{"formula": "YbAl2Si2", "sg": "P-3m1", "xc": "r2SCAN meta-GGA", "lattice constant a [Å]": 4.137, "lattice constant c [Å]": 6.775, "density [g/cm³]": 4.683, "mean distance to the nearest neighbour [Å]": 2.588, "shortest distance between two atoms [Å]": 2.497, "experiment": "a = 4.144, c = 6.915 Å (295 K, powder X-ray diffraction)"}
{"formula": "NiAl5", "sg": "P-3m1", "case": "(11-20) surface, 5.6 Å thick film", "xc": "r2SCAN meta-GGA", "remark": "doubtful", "work function [eV]": 4.23}
{"formula": "CaPb2Te3", "case": "thin (010)-oriented layer, ~10 Å thick, outermost Ca replaced by Zn", "xc": "HISS", "calculated smallest direct gap [eV]": 0.896}
{"formula": "CsHg2GaSe4", "sg": "I222", "case": "(001) surface, 4.6 Å thick film", "xc": "SG4", "remark": "doubtful: it includes the strain energy of another functional's geometry", "surface energy [J/m2]": 0.09}
{"formula": "NaTl2CrCl6", "sg": "P-3m1", "case": "(11-20) surface, 13.8 Å thick film", "xc": "HISS", "electron affinity [eV]": 3.78}
{"formula": "HfCoGe", "sg": "Pnma", "xc": "vdW-DF-C09", "remark": "doubtful: it includes the strain energy of another functional's geometry", "energy of formation [eV/atom]": -0.70}
{"formula": "AuAg4", "sg": "R-3m", "xc": "GGA-PBEsol", "volume [Å³/atom]": 16.7}
{"formula": "NbTi3O8", "sg": "Cm", "xc": "GGA-PBEsol", "density of states within about 0.4 eV of the Fermi level [states/eV per atom]": 0.539}
{"formula": "TaAlSi", "sg": "P3212", "case": "(0001) surface, 11.2 Å thick film", "xc": "HSE06 hybrid DFT", "density of states within about 0.2 eV of the Fermi level [states/eV per atom]": 0.278}
{"formula": "ScZrRu2", "sg": "Fm-3m", "case": "(110) surface, 4.5 Å thick film", "xc": "r2SCAN meta-GGA", "mean distance to the nearest neighbour [Å]": 2.632, "distance between the film's outermost nuclei [Å]": 2.474, "shortest distance between two atoms [Å]": 2.605}
{"formula": "La2MoO6", "sg": "P21/c", "case": "vanadium substituting for Mo, substitution level 1/4", "xc": "HSE06 hybrid DFT", "calculated widest gap near the Fermi level [eV]": 2.429, "calculated gap between filled and empty levels [eV]": 1.001, "net spin moment of the cell [μB]": 1, "largest spin moment on one atom [μB]": 0.309, "experiment": "undoped La2MoO6 (I-42m): band gap = 3.65 eV (powder, absorption edge from reflection spectrum)"}
{"formula": "beta-MnO2", "case": "Cr substituting for Mn, substitution level 1/8", "xc": "r2SCAN meta-GGA", "lattice constant a [Å]": 4.387, "lattice constant c [Å]": 2.865, "mean distance from the doped site to its 6 nearest neighbours [Å]": 1.891, "change in volume per atom [%]": 0.298}
{"formula": "In4PAs2Sb", "sg": "I-42m", "case": "(100) surface, 12.3 Å film", "xc": "r²SCAN+D3(BJ)", "surface energy [J/m2]": 1.07}
{"formula": "GeS", "sg": "Amm2", "xc": "r²SCAN+rVV10", "density of states within about 0.4 eV of the Fermi level [states/eV per atom]": 0.063}
{"formula": "GdCu2In", "case": "thin (110)-oriented layer, ~9 Å thick, outermost Gd replaced by Ti", "xc": "GGA-PBEsol", "mean distance to the nearest neighbour [Å]": 2.627, "height between the outermost atoms [Å]": 6.942, "distance from a replaced site to the nearest atom of the rest of the film [Å]": 2.483}
{"formula": "ordered In0.25Al0.75P0.5As0.5", "sg": "Cm", "xc": "r2SCAN meta-GGA", "bulk modulus [GPa]": 78}
{"formula": "ordered LaGa0.8Al0.2", "sg": "P4/mmm", "case": "(101) surface, 10.9 Å thick film", "xc": "HISS", "calculated band gap [eV]": 0.00}
{"formula": "ordered ScP0.25As0.25Sb0.5", "sg": "P2/m", "case": "neutral interstitial As, 32-atom host supercell, chemical potentials taken from the elemental phases", "xc": "GGA-PBEsol", "defect formation energy [eV]": 1.99}
{"formula": "ordered Al0.5In0.5N", "sg": "Cmmm", "xc": "PET-MAD-S 1.6 (machine-learned potential)", "shear modulus (Hill average) [GPa]": 75.46, "Young's modulus (Hill average) [GPa]": 196.3, "energy of mixing from AlN and InN in the P42/mnm structure [meV/atom]": 41.83, "Poisson's ratio (Hill average)": 0.301, "Vickers hardness (empirical estimate) [GPa]": 11.39, "longitudinal speed of sound in a polycrystal [km/s]": 7.077}
{"formula": "Ca2GaGeAs", "sg": "P21/m", "case": "Sb substituting for Ge, substitution level 1/6", "xc": "r2SCAN meta-GGA", "substitution energy [eV]": -0.50}
{"formula": "Ca2Zn3", "sg": "Immm", "xc": "HSEsol", "calculated band gap [eV]": 0.00}
{"formula": "YAlGeO5", "sg": "Pbam", "case": "In substituting for Al, substitution level 1/4", "xc": "AM05", "remark": "doubtful: it includes the strain energy of another functional's geometry", "substitution energy [eV]": 5.03}
{"formula": "Ag3AsO4", "sg": "P-43n", "case": "Ti substituting for As, substitution level 1/4", "xc": "r2SCAN meta-GGA", "lattice constant a [Å]": 6.117, "mean distance from the doped site to its 4 nearest neighbours [Å]": 1.833, "change in volume per atom [%]": -1.096}
{"formula": "SiSTe", "sg": "P21/c", "case": "2D sheet, 1 layer thick", "xc": "HSE06+D3", "calculated band gap [eV]": 3.04}
{"formula": "MgSnBi2", "sg": "I-42d", "case": "(110) surface, 11.9 Å film", "xc": "HSEsol", "ionization energy [eV]": 4.73}
{"formula": "Sc2As", "sg": "P4/nmm", "xc": "MACE-MPA-0 (machine-learned potential)", "shear modulus (Hill average) [GPa]": 51.03, "Young's modulus (Hill average) [GPa]": 127.5, "elastic constant C11 [GPa]": 134.0, "elastic constant C12 [GPa]": 64.93, "elastic constant C13 [GPa]": 45.44, "elastic constant C33 [GPa]": 185.8}
{"formula": "Ca2IrNiO6", "sg": "C2/m", "case": "Ru substituting for Ir, substitution level 1/4", "xc": "r2SCAN meta-GGA", "lattice constant a [Å]": 9.355, "lattice constant b [Å]": 5.408, "lattice constant c [Å]": 5.463, "mean distance from the doped site to its 6 nearest neighbours [Å]": 1.940, "change in volume per atom [%]": -0.349}
{"formula": "Mg4La2PdAu", "sg": "Amm2", "xc": "r2SCAN meta-GGA", "density of states within about 0.4 eV of the Fermi level [states/eV per atom]": 0.573}
{"formula": "RuRhAl12", "sg": "Amm2", "xc": "HSE06 hybrid DFT", "density of states within about 0.4 eV of the Fermi level [states/eV per atom]": 0.250}
{"formula": "Pd8InGa2", "sg": "Immm", "case": "(001) surface, 6.1 Å thick film", "xc": "PET-OMAD-S (machine-learned potential)", "surface energy [J/m2]": 1.61}
{"formula": "MgCu5", "sg": "C2/m", "case": "(100) surface, 15.5 Å thick film", "xc": "r2SCAN meta-GGA", "work function [eV]": 4.39}
{"formula": "Cd5ZnSTe5", "sg": "P3m1", "case": "Cu substituting for Cd (site 4 of 5), substitution level 1/15", "xc": "HSEsol", "remark": "doubtful", "net spin moment of the cell [μB]": 0.000, "largest spin moment on one atom [μB]": 0.000}